Calculations on a two-dimensional structure of NbSe₂ (niobium diselenide) with r2SCAN meta-GGA (remark: without LO-TO splitting) yield a maximum zone-center phonon frequency (no LO-TO splitting) of 295 1/cm.
With DFT (PBEsol), we obtain for Au₃Sb [Pmm2, No. 25] (remark: without LO-TO splitting) a maximum zone-center phonon frequency (no LO-TO splitting) of 136 1/cm.
Calculations on GaBi (gallium bismuthide) [P6₃/mmc, No. 194] with DFT (PBE) yield an E_form of 0.1 eV per atom.
With DFT (PBEsol), we obtain for GeSi₃O₈ [P3, No. 143] (+1.2% biaxial strain in the (0001) plane) a strain energy of 0.561 meV/atom and a mean in-plane stress (negative in compression) of 0.711 GPa.
With PET-MAD-S 1.6 (machine-learned potential), we obtain for LiSb [P4/mmm, No. 123] a V/N of 22 Å³/atom.
Calculations on TiAg [Pm-3m] (on the lattice of MgAg) with PW91 yield a magnetic moment per atom of 0.6 Bohr magnetons per atom.
Calculations on LiPdGa₂ [Fm3̄m, No. 225] (at 5 GPa) with DFT (PBEsol) yield a V/N of 14 Å³/atom. In experiments on LiPdGa2 (Fm-3m) at ambient pressure, the volume is 13.87 Å³/atom (diffraction).
Calculations on NiAs [F-43m] with DFT (PBEsol) yield a computed electronic band gap of 0.0 eV. Experimentally, NiAs (niccolite, P63/mmc) has a band gap of 0 eV (metallic, no gap).
Calculations on WMoSe4 [P-6m2] with r2SCAN+D3(BJ) yield a unit-cell edge length a of 3.301 Å, a c-axis length of 13.04 Å, a crystallographic density Dx of 8.041 g/cc, a mean distance to the closest neighbouring atom of 2.528 Å, a shortest W–X distance (X in the first shell) of 2.531 Å and a maximum first-shell W–neighbour separation r_max of 2.531 Å.
With DFT (PBEsol), we obtain for Co2Ni2Al3 [R-3m] (-1.2% biaxial strain in the (0001) plane) a density of states N(E) averaged over approximately EF ± 0.2 eV of 1.048 states/eV per atom, a spin polarisation of the electronic states near the Fermi level of -45.50 %, a maximum spin magnetic moment on a single atom of 1.274 μ_B, a strain energy of 4.057 meV/atom and a mean in-plane stress (negative in compression) of -3.897 GPa.
With revTPSS, we obtain for HfGeO₄ (hafnium germanate) [P4̄2₁m, No. 113] an E_form of -2.5 eV per atom.
With DFT (PBE), we obtain for Hf3Cu4Ge2 [P-62m] (+3.6% uniaxial strain along [11-20]) a density of states N(E) averaged over approximately EF ± 0.2 eV of 0.372 states/eV per atom.
With GFN1-xTB (tight binding), we obtain for wurtzite boron arsenide (-2% biaxial strain in the (0001) plane) a V/N of 13 Å³/atom. In the lab, unstrained BAs (F-43m) shows a volume of 13.63 Å³/atom (diffraction).
With PET-OMat-S (machine-learned potential), we obtain for Al₄P₂AsSb [R3m, No. 160] (remark: without LO-TO splitting) a maximum zone-center phonon frequency (no LO-TO splitting) of 422 1/cm.
Calculations on TaVN₂ [Imm2, No. 44] with AM05 yield a density of states N(E) averaged over approximately EF ± 0.2 eV of 0.099 states/eV per atom.
Calculations on In₂O₃ (indium oxide) [Pnma, No. 62] with SevenNet-0 (machine-learned potential) yield a V/N of 13 Å³/atom. As measured, In2O3 (R-3c) has a volume of 12.61 Å³/atom (diffraction).